First-principles data

1. PbCd2Te3 [#156]: HSE06 calculated smallest valence-to-conduction band gap at the same k-point 1.865 eV
2. CuScO2 [R3m], at 1.5 GPa: PBE average volume per atom 12.8 A^3/atom; vs experimental value: CuScO2 (P63/mmc) at ambient pressure: volume 12.79 Å³/atom (250 K, diffraction)
3. SnPt2S2Te3Se, free-standing 2D crystal: vdW-DF-cx calculated smallest valence-to-conduction band gap at the same k-point 1.287 eV
4. TaNb3As2Sb2 [#25]: PET-OMat-S (machine-learned potential) (remark: without LO-TO splitting) highest-frequency Γ mode without LO–TO splitting 246 cm⁻¹
5. orthorhombic lead(II) chromate: PBEsol average volume per atom 15.1 A^3/atom; vs experimental value: volume 14.40 Å³/atom (diffraction)
6. Pb3S2Se [#139]: WC (remark: doubtful: the gap is so narrow that the bands may be crossed or inverted) calculated smallest valence-to-conduction band gap at the same k-point 0.132 eV
7. anhydrous calcium sulfate (CaSO4) [#216], -0.5% uniaxial strain parallel to [001]: PBE calculated smallest valence-to-conduction band gap at the same k-point 5.053 eV
8. InGaP2 [Cm]: PBEsol lattice parameter along the a axis 6.915 Å, b-axis lattice constant 12.02 Å, unit-cell edge length c 6.902 Å, D_calc 4.532 g/cm^3, average distance from each atom to its closest neighbor 2.400 Å, conventional unit cell angle β 109.1 deg
9. orthorhombic LaScO3 [Pnma], +3% uniaxial strain along [001]: PET-OMat-S (machine-learned potential) average volume per atom 13.7 A^3/atom; vs experimental value: unstrained LaScO3 (Pnma): volume 13.31 Å³/atom (diffraction)
10. ScGaO3 [R3c], -3% uniaxial strain along [0001], other dimensions held: PBE (remark: doubtful) directionally averaged hole effective mass (harmonic mean) 2.001 m_e
11. sodium sulfhydrate (NaSH) [#57]: PBEsol electron effective mass 0.33 m_e
12. Ba2SI2 [#72]: r2SCAN calculated energy gap 3.01 eV
13. SiGe [P3m1]: PW91 calculated smallest valence-to-conduction band gap at the same k-point 0.599 eV
14. Ir2PtNiSi4 [Pm], +2.4% uniaxial strain along [100]: PBE longest Si–X distance (X = first-shell neighbor) 2.822 Å, average transverse strain -0.775 %
15. MgZnO2 [#156]: PBE0@PBE calculated smallest valence-to-conduction band gap at the same k-point 4.206 eV; vs experimental value: MgZnO2 (alloy, P63mc): band gap 4.5 eV (film)
16. YScIn2N4 [#69], +3% strain along [010], no Poisson relaxation: PBE electron effective mass 0.17 m_e
17. Pb2GeSiO8 [#35], at the lattice parameters of Sn2GeSiO8: PBEsol lowest q = 0 optical phonon frequency ν_opt (minus sign if imaginary) -78.41 cm⁻¹
18. MgCdZnO3 [Cm]: LDA directionally averaged hole effective mass (harmonic mean) 0.526 m_e
19. ScAlN2 [#166], +3% uniaxial strain parallel to [11-20]: PBEsol calculated energy gap 0.66 eV
20. Au5CuSn6 [P-3m1]: vdW-DF density of states within about 0.4 eV of the Fermi energy 0.386 states/eV per atom
21. Fe3Co [#221], at the lattice parameters of Fe3Pt: PBEsol average distance from each atom to its closest neighbor 2.597 Å, ⟨dNN⟩ (Co site, 12-fold coordination) 2.597 Å
22. Pb2SSe [#166], under an applied pressure of 2 GPa: LDA average volume per atom 25.0 A^3/atom
23. cotunnite-type cadmium difluoride: PBE average volume per atom 13.0 A^3/atom; vs experimental value: CdF2 (Fm-3m): volume 13.03 Å³/atom (diffraction)
24. Ba2BiTaO6 [Pmm2], +1% uniaxial strain along [001]: GLLB-SC (remark: doubtful) directionally averaged hole effective mass (harmonic mean) 1.237 m_e